First-principles data

PET-OMat-S (machine-learned potential) run on Mn3Fe3Ni4 (P4/mmm, #123) finished: shear modulus (Hill average) = 84.07 GPa, Young's modulus (Hill average) = 200.4 GPa, elastic constant C11 = 245.8 GPa, elastic constant C12 = -28.99 GPa, elastic constant C13 = 89.96 GPa, elastic constant C33 = 206.3 GPa
r2SCAN+rVV10 run on Ca2Mn2N (P4/mmm) finished: net moment = 0.00 μB per atom
PET-MAD-S 1.6 (machine-learned potential) run on Zr8CN7 (C2/m, #12), ε_[100] = +2.4%, uniaxial finished: volume = 12.4 Å³ per atom
PET-OMat-S (machine-learned potential) run on CsRbAl2Cl6 (F-43m, #216) finished: bulk modulus = 21 GPa
WC run on KLi2BN2 (I4/mmm, #139) finished: mean electron mass = 0.49 electron masses
PET-OMAD-S (machine-learned potential) run on ZrTaV2N4 (R-3m) finished: bulk modulus = 280 GPa
PET-MAD-S 1.6 (machine-learned potential) run on wurtzite GaN (P6_3mc, #186), (0001) in-plane biaxial strain of +1% (remark: without LO-TO splitting) finished: top optical phonon = 674 cm⁻¹ [experimental value: unstrained GaN (P63mc): highest zone-centre phonon = 692 cm⁻¹ (300 K, inelastic x-ray scattering)]
DFT (PBEsol) run on InGe2BiSe5 (P3m1) (remark: doubtful: it includes the strain energy of another functional's geometry) finished: energy of formation = -0.35 eV per atom
Stillinger-Weber (force field) run on ordered ZnS0.5Se0.5 (R3m, #160), at 2 GPa finished: volume = 20.9 Å³ per atom
optB88-vdW run on ScBiSe2Te (R3m, #160) finished: energy of formation = -0.98 eV per atom
PET-MAD-S 1.6 (machine-learned potential) run on AuTe2I (Pmma, #51) finished: volume = 31.8 Å³ per atom [experimental value: volume = 30.24 Å³/atom (diffraction)]
DFT (PBE) run on SnGeSi2O8 (P321, #150), P321 ordered phase, 100% dissimilar pairs finished: theoretical band gap = 2.94 eV